DFT results

| Compound | Space group | lab value | Method | Result |
|---|---|---|---|---|
| rhombohedral CsCo(CO3)2 | R-3, #148 | - | r²SCAN | formation energy per atom -1.52 eV per atom |
| Cu2MnO3 | Cmc21 | - | r²SCAN | V/N 11.5 Å³/atom |
| Fe7V3O16 | Cm | - | r²SCAN+U | calculated electronic band gap 0.21 eV |
| CaEu2H6 | P-62m | - | the free ion's multiplets | μ_eff (free f ion, 300 K) 7.9 μB |
| orthorhombic La2O2Se | Amm2, #38 | La2O2Se (P-3m1): volume = 20.44 Å³/atom (diffraction) | GGA-PBE | V/N 22.8 Å³/atom |
| KLa2Cu2As3 | R3m | - | r²SCAN | formation energy per atom -1.05 eV per atom |
| hexagonal LuRuGe | P-62m, #189 | LuRuGe (Pnma): volume = 17.81 Å³/atom (diffraction) | r²SCAN | V/N 17.3 Å³/atom |
| tetragonal V2CrSi | P42/mmc, #131 | - | GGA-PBE | net magnetic moment μ 0.00 μB per atom |
| tetragonal MgNi2Si2 | I4/mmm, #139 | - | r²SCAN | G 30.5 GPa; Young modulus 85 GPa |
| K2PtI6 | Fm-3m | K2PtI6 (P4/mnc): volume = 37.90 Å³/atom (diffraction) | GGA-PBE | V/N 41.3 Å³/atom |
| orthorhombic KLiMn2O4 | Immm, #71 | - | r²SCAN+U+rVV10 | formation energy per atom -1.95 eV per atom |
| LaBiMn2O6 | R3 | - | GGA-PBE | calculated electronic band gap 0.00 eV |